Computed values

Crystal	Space group	Case	Functional	Remark	Result	expt.
gamma-Si3N4	Fd-3m	+3.6% shear strain between [001] and [110]	HSE06@PBE	-	calculated minimum direct band gap 4.223 eV	unstrained Si3N4 (γ, spinel, Fd-3m): band gap = 5.05 eV (direct)
Ru2B3	P63/mmc	+2% biaxial strain in the (10-10) plane	vdW-DF2	-	mean atomic volume 10 Å³/atom	unstrained Ru2B3 (P63/mmc): volume = 9.36 Å³/atom (diffraction)
GaP	P63/mmc	-	HSE06@PBE	-	calculated band gap 1.2 eV	GaP (zincblende, F-43m): band gap = 2.25 eV (indirect)
ZrSnSe2Te2	-	two-dimensional structure, +4.8% uniaxial strain along a shortest lattice vector	DFT (PBEsol)	-	calculated band gap 0.0 eV	-
Hf3Ni2Si3	Cmcm	-0.8% biaxial strain in the (010) plane	SevenNet-0 (machine-learned potential)	-	energy difference ΔE with respect to the unstrained lattice 0.884 meV atom⁻¹; avg. in-plane stress (+ = tension) -1.162 GPa	-
Rb2AgNiF6	Fm-3m	-	PBE+U	-	a-axis lattice constant 8.563 angstrom	-
SnCdO2	Cm	Cm order with 33% unlike pairs	DFT (r2SCAN)	-	average DOS within approximately ±0.4 eV of the Fermi level 0.064 states/eV per atom	-
Pt3PdSi4	Pm	+1.5% biaxial strain in the (010) plane	DFT (LDA)	-	mean atomic volume 15 Å³/atom	-
NaInSe2	R-3m	-	HSE06@PBE	-	calculated minimum direct band gap 2.070 eV	-
Pd4SiGe3	I4mm	-	DFT (PBE)	-	a-axis lattice constant 4.933 angstrom; lattice parameter c 10.35 angstrom; density ρ 8.854 g/cc; average nearest-neighbor distance 2.560 angstrom; distance from palladium to the closest atom in its first coordination shell 2.486 angstrom; distance from Pd to its farthest first-shell neighbor 3.024 angstrom	-
SnSi5Ge6	C2	+1% biaxial strain in the (010) plane	GFN1-xTB (tight binding)	-	lowest zone-center optical phonon frequency (negative if imaginary) 57.88 cm⁻¹	-
FeScO2Cl2	-	two-dimensional structure	DFT (PBE)	not the ground state; doubtful	VBM depth below vacuum 6.9 eV	-
LiRhAl2	Fm-3m	-	rSCAN	-	mean atomic volume 14 Å³/atom	volume = 13.35 Å³/atom (diffraction)
Ba3HfTi2O9	Pmm2	+2.4% biaxial strain in the (100) plane	DFT (PBE)	-	calculated minimum direct band gap 2.595 eV	-
cubic BaF2	-	+1.6% uniaxial strain along [111]	PBE+D3	-	calculated band gap 6.7 eV	unstrained BaF2 (Fm-3m): band gap = 10.59 eV
Cd3SnTe4	Pm-3m	-	DFT (LDA)	doubtful: it includes the strain energy of another functional's geometry	enthalpy of formation -0.3 eV atom⁻¹	-
AuTe2I	Pmma	-	PBE+D3(BJ)	doubtful	average DOS within approximately ±0.2 eV of the Fermi level 0.110 states/eV per atom	-
Ca2Nb2O7	Cmc21	-	DFT (PBEsol)	doubtful	hole effective mass mh* harmonically averaged over directions 1.820 m_e	-
MoSiC2	P-4m2	-	DFT (PBE)	-	bulk resistivity × MFP, basal plane 7.605 10⁻¹⁶ Ω m²; ρ0 × λ (∥ c) 9.285 10⁻¹⁶ Ω m²; GH 67.08 GPa; modulus of elasticity (Hill average) 181.4 GPa; c11 319.8 GPa; c12 105.0 GPa	-
Hf2Ti3C5	R-3m	-	PET-MAD-S 1.6 (machine-learned potential)	-	enthalpy of formation -1.0 eV atom⁻¹	-
PbZnSiS4	R3m	-	PBE+D3(BJ)	-	mean atomic volume 22 Å³/atom	-
W3CrO12	P4/mmm	-	SevenNet-l3i5 (machine-learned potential)	-	lowest zone-center optical phonon frequency (negative if imaginary) -457.3 cm⁻¹	-
Cu4In3GaO8	P2/m	+2% uniaxial strain along [100]	DFT (PBEsol)	-	me* 0.48 m_e	-
FeZn	Pm-3m	-	optB88-vdW	-	average DOS within approximately ±0.2 eV of the Fermi level 1.046 states/eV per atom; mean magnitude of the group velocity on the Fermi surface 3.041 10⁵ m/s; spin polarisation near the Fermi level -50.48 %; largest single-site spin moment (m_max) 2.063 μ_B	-
BaMgOTe	R3m	-	optB86b-vdW	-	calculated minimum direct band gap 1.112 eV	-
YSc2In2N5	Cmmm	-	DFT (PBE)	-	me* 0.12 m_e	-
MgZnHf2O6	R3	-1.6% biaxial strain in the (0001) plane	DFT (r2SCAN)	-	εzz (z normal to the (0001) plane) 1.285 %	-
Ba2SrTi3O9	Cmm2	-1.2% biaxial strain in the (010) plane	PET-OMat-S (machine-learned potential)	-	energy difference ΔE with respect to the unstrained lattice 2.832 meV atom⁻¹; avg. in-plane stress (+ = tension) -2.933 GPa	-
ZrTaNb4N6	P3m1	-0.75% biaxial strain in the (0001) plane	DFT (PBEsol)	-	mean atomic volume 10 Å³/atom	-
KLiNb2O6	R3m	-0.8% biaxial strain in the (0001) plane	PW91	-	calculated band gap 2.2 eV	-
CdSbGaS4	I-4	-	PET-OMAD-S (machine-learned potential)	-	mean atomic volume 25 Å³/atom	-
hexagonal-diamond Ge	P63/mmc	-	Tersoff (force field)	-	c44 53.62 GPa	-